First-principles data

1. InLa<sub>3</sub>Si (Pm-3m): PET-OMat-S (machine-learned potential) lowest q = 0 optical phonon frequency ν<sub>opt</sub> (minus sign if imaginary) 19.08 cm^-1
2. 1T-nickel ditelluride (P-3m1): GGA-PBEsol in-plane ρλ product 12.55 10⁻¹⁶ Ω m², ρλ figure of merit for c-axis transport 12.58 10⁻¹⁶ Ω m²
3. ordered Si<sub>2.5</sub>Ge<sub>0.5</sub>P<sub>4</sub> (Pm): PET-OMat-S (machine-learned potential) lowest q = 0 optical phonon frequency ν<sub>opt</sub> (minus sign if imaginary) -142.8 cm^-1
4. cubic potassium fluorosilicate, biaxial ε<sub>∥</sub> = +2%, (001) plane: PET-OMat-S (machine-learned potential) cell volume per atom 16.0 Å3/atom; vs experiment: unstrained K2SiF6 (Fm-3m): volume 14.47 Å³/atom (diffraction)
5. Pb<sub>5</sub>CdS<sub>6</sub> (Cmm2): HSE06@PBE computed smallest valence-to-conduction band gap at the same k-point 1.062 eV
6. ordered In<sub>0.5</sub>Ga<sub>0.5</sub>P<sub>0.5</sub>Sb<sub>0.5</sub> (P3m1), biaxial ε<sub>∥</sub> = +0.8%, (0001) plane: GGA-PBE strain perpendicular to the (0001) plane -0.369 %
7. SnHfSSe<sub>3</sub> (P3m1), biaxial ε<sub>∥</sub> = -3%, (0001) plane: PBE+D3(BJ) strain perpendicular to the (0001) plane 1.561 %
8. HfSiC<sub>2</sub> (P6<sub>3</sub>mc), +3% [11-20] uniaxial strain: HSE06@PBE computed smallest valence-to-conduction band gap at the same k-point 2.048 eV
9. VInSr<sub>2</sub>O<sub>6</sub> (Fm-3m): GGA-PBEsol CBM effective mass 2.08 mₑ
10. tin diselenide, nanosheet, biaxially strained in plane by +3%: GGA-PBEsol lowest q = 0 optical phonon frequency ν<sub>opt</sub> (minus sign if imaginary) 107.7 cm^-1
11. arsenic (Pm-3m): GGA-PBE elastic stiffness constant C<sub>44</sub> 24.23 GPa
12. Na<sub>6</sub>AsPO<sub>8</sub> (P23): GGA-PBEsol cell volume per atom 13.5 Å3/atom